compound & symmetry & system & experiment & functional & remark & valence band maximum below the vacuum level [eV] \\
\hline
O$_{4}$SiSn & P-42$_{1}$m, tetragonal & (100) slab, film thickness 6.8 Å & - & DFT (PBE) & - & 7.66 \\
SSeSn & P3m1, trigonal & 2D form, 4 monolayers & - & LAK & doubtful & 6.72 \\
InTe & C2/m, monoclinic & (110) slab, film thickness 8.3 Å & - & DFT (PBE) & - & 5.14 \\
Mg$_{4}$Se$_{3}$Te & R3m, rhombohedral & (11-20) slab, film thickness 10.8 Å & - & hybrid DFT (HSE06) & - & 6.24 \\
orthorhombic AgAlO$_{2}$ & - & (010) slab, film thickness 6.9 Å & - & DFT (PBEsol) & - & 5.93 \\
MgCdTe2 & P3m1 & (11-20) surface, 4.6 Å film & - & PBE+D4 & - & 5.77 \\
InS & P6$_{3}$/mmc, hexagonal & 2D form, 1-layer slab & - & PBE+D3(BJ) & - & 6.41 \\
C$_{3}$GePb$_{3}$Sn & P3m1, trigonal & (11-20) slab, film thickness 9.9 Å & - & AM05 & - & 4.44 \\
CdZnSe2 & P3m1 & (11-20) surface, 6.1 Å film & - & HSE06@PBE & - & 6.43 \\
AgAsBrGa & Cc, monoclinic & (010) slab, film thickness 12.5 Å & - & WC & - & 4.75 \\
AsLaO$_{3}$ & P2$_{1}$/m, monoclinic & (001) slab, film thickness 6.1 Å & - & DFT (PBE) & - & 5.05 \\
Br$_{2}$Ni & R-3m, rhombohedral & 2D form, 2 monolayers & - & DFT (LDA) & - & 5.97 \\
HgS$_{2}$Zn & P3m1, trigonal & (11-20) slab, film thickness 7.9 Å & - & HSE06@PBE & - & 6.59 \\
GeSb$_{2}$SeTe$_{3}$ & R3m, rhombohedral & 2D form, 1-layer slab & - & rev-vdW-DF2 & doubtful & 4.61 \\
lonsdaleite (C) & P63/mmc & (0001) surface, 10.4 Å film, hydrogen-capped & - & HSE06@PBE & - & 3.78 \\
orthorhombic GeSe & - & 2D form, 1-layer slab & GeSe (orthorhombic (GeS-type, Pnma)): ionisation energy = 5.47 eV (photoemission) & DFT (LDA) & - & 4.80 \\
In2Te5 & Cmc21 & sheet, 1 layer & - & DFT (LDA) & - & 5.10 \\
As$_{2}$GaIn$_{2}$Sb & Cm, monoclinic & (010) slab, film thickness 6.4 Å & - & DFT (PBEsol) & - & 4.79 \\
zinc-blende HgSe & - & (110) slab, film thickness 11.1 Å & HgSe (F-43m): ionisation energy = 5.8 eV (photoelectric threshold) & DFT (PBEsol) & - & 5.34 \\
S$_{5}$Sc$_{4}$Se & - & neutral S monovacancy (site 1 of 5) in a sheet, 30-atom supercell & - & hybrid DFT (HSE06) & doubtful & 5.23 \\
ferroelectric orthorhombic HfO$_{2}$ & - & (100) slab, film thickness 10.5 Å & - & DFT (LDA) & - & 7.39 \\
Mg$_{5}$S$_{4}$Te & I-4m2, tetragonal & (100) slab, film thickness 6.2 Å & - & hybrid DFT (HSE06) & - & 5.53 \\
GeO$_{3}$Ti & - & 2D form & - & HSE03 & - & 6.20 \\
Pd2Pt2Br7Cl & - & sheet & - & DFT (PBEsol) & doubtful & 5.95 \\